orthorhombic Au3 Cu2 [Immm, No. 71]
functional: PBEsol+SOC
electronic density of states near the Fermi level (within about 0.2 eV): 0.282 states/eV per atom

cristobalite-type aluminium orthophosphate [I$\bar{4}$, No. 82], uniaxial strain ∥ [100]: +1.5%
functional: hybrid DFT (HSE06)
volume per atom: 16.3 Å³/atom
measured: unstrained AlPO4 (P3121): volume = 12.86 Å³/atom (diffraction)

orthorhombic As2 Ge1 O5 [Cmc2$_1$, No. 36]
functional: SG4
conduction-band effective mass: 0.77 m₀

trigonal ordered Zn$_{0.5}$Hg$_{0.5}$Se$_{0.25}$Te$_{0.75}$ [P3m1, No. 156], biaxial ε$_∥$ = -2.4%, (10$\bar{1}$0) plane
functional: rSCAN
theoretical bandgap: 0.00 eV

trigonal Al1 Ga5 P1 Sb5 [P3m1, No. 156]
functional: DFT (r2SCAN)
formation energy: -0.23 eV atom⁻¹

tetragonal silver gallate (AgGaO$_2$) [I$\bar{4}$2d, No. 122], uniaxial strain ∥ [110]: +1.2%
functional: DFT (PBEsol)
volume per atom: 13.4 Å³/atom
measured: unstrained AgGaO2 (Pna21): volume = 13.59 Å³/atom (293 K, diffraction)

cubic elemental silicon (Si) [Ia$\bar{3}$, No. 206], (001) plane strained biaxially by -2.4%, remaining dimensions unchanged
functional: WC
strain energy: 15.14 meV atom⁻¹
mean biaxial stress (tension positive): -5.911 GPa

Cu2InAlSe4 [I-42m]
functional: DFT-LDA
remark: doubtful: the gap is so narrow that the bands may be crossed or inverted
theoretical lowest direct band-gap energy E$_{dir}$: 0.110 eV

Pb6S2TeSe3 [Amm2]
functional: hybrid DFT (HSE06)
formation energy: -0.54 eV atom⁻¹

rhombohedral Ga1 Ge1 Si6 [R3, No. 146]
functional: optB88-vdW
electronic density of states near the Fermi level (within about 0.2 eV): 0.192 states/eV per atom

LiGaSSe [I212121], -2% biaxial strain in the (010) plane
functional: DFT (r2SCAN)
remark: without LO-TO splitting
top zone-centre optical mode: 377 cm-1

orthorhombic Ir1 P1 Te1 [Pca2$_1$, No. 29]
functional: DFT-LDA
theoretical lowest direct band-gap energy E$_{dir}$: 1.404 eV

Zn2TiSnO6 [R3]
functional: HSE06+BSE
binding energy E$_b$ of the lowest-energy direct exciton: 0.402 eV
optical gap (lowest bright exciton): 4.108 eV
refractive index at 589 nm including excitonic effects: 2.292

BaSrWMoO8 [I-4]
functional: DFT (PBEsol)
reciprocal of the direction-averaged inverse hole effective mass: 2.586 m₀
Voigt–Reuss–Hill shear modulus: 28.58 GPa
E$_{VRH}$: 74.98 GPa
stiffness matrix element C11: 107.4 GPa
stiffness matrix element C12: 58.95 GPa
stiffness matrix element C13: 44.89 GPa

tetragonal Al2 Ga1 P2 Sb1 [I$\bar{4}$m2, No. 119], at 1 GPa
functional: TM
volume per atom: 22.5 Å³/atom

HgO [I4/m]
functional: mBEEF
remark: doubtful: it relaxed to a cell whose proportions differ from the given one's by over 8%
theoretical bandgap: 1.02 eV
measured: HgO (Pnma): band gap = 1.9 eV (powder)

trigonal Ca1 Co2 Pb2 Sc1 [P$\bar{3}$m1, No. 164]
functional: hybrid DFT (HSE06)
lowest zone-center optical phonon frequency (negative if imaginary): 80.50 cm-1

monoclinic Mo1 Ta1 [C2/m, No. 12]
functional: hybrid DFT (HSE06)
theoretical bandgap: 0.00 eV

tetragonal Cu4 Pd1 [I4/m, No. 87], uniaxial strain ∥ [001]: +1.5%
functional: MACE-MPA-0 (machine-learned potential)
strain energy: 0.644 meV atom⁻¹
uniaxial stress (+ tensile, − compressive): 1.107 GPa

hexagonal Al1 Ga2 Zr6 [P$\bar{6}$2m, No. 189]
functional: DFT (PBEsol)
theoretical bandgap: 0.00 eV

monoclinic ordered W$_{0.5}$Mo$_{0.5}$Se$_2$ [Cm, No. 8]
functional: PET-OMat-S+D3(BJ) (machine-learned potential)
volume per atom: 19.8 Å³/atom

InAuCu2Sn8 [I4/mmm]
functional: MACE-MPA-0 (machine-learned potential)
formation energy: 0.02 eV atom⁻¹

hexagonal Au1 Rh3 [P$\bar{6}$m2, No. 187]
functional: HSE03
theoretical bandgap: 0.00 eV

cubic Al1 O6 Sr2 V1 [Fm$\bar{3}$m, No. 225]
functional: DFT (r2SCAN)
bulk modulus B: 191 GPa

tetragonal F4 La2 Sr1 Te2 [I4/mmm, No. 139], keeping the SrLa$_2$Se$_2$F$_4$ lattice
functional: hybrid DFT (HSE06)
theoretical lowest direct band-gap energy E$_{dir}$: 1.025 eV

Cr4N [Cmmm], at 7.5 GPa
functional: AM05
electronic density of states near the Fermi level (within about 0.2 eV): 1.029 states/eV per atom

orthorhombic Nb1 Ru2 Ta2 W1 [Cmmm, No. 65], at 15 GPa
functional: hybrid DFT (HSE06)
electronic density of states near the Fermi level (within about 0.2 eV): 0.356 states/eV per atom

tetragonal Mg5 O6 Zn1 [P$\bar{4}$m2, No. 115], at 6 GPa
functional: DFT (r2SCAN)
volume per atom: 13.7 Å³/atom

rhombohedral Bi1 Co2 Ga1 O6 [R3, No. 146]
functional: rSCAN
remark: not the ground state
magnetic moment per atom: 0.36 μB per atom

ScGa6AlN8 [P-42m]
functional: GFN1-xTB (tight binding)
bulk modulus B: 102 GPa

rhombohedral Mo2 Pd1 Se3 Te3 [R3, No. 146]
functional: rVV10
remark: doubtful
lowest zone-center optical phonon frequency (negative if imaginary): -77.70 cm-1

LiCd2GaTe4 [I-42m]
functional: hybrid DFT (HSE06)
lowest zone-center optical phonon frequency (negative if imaginary): 45.49 cm-1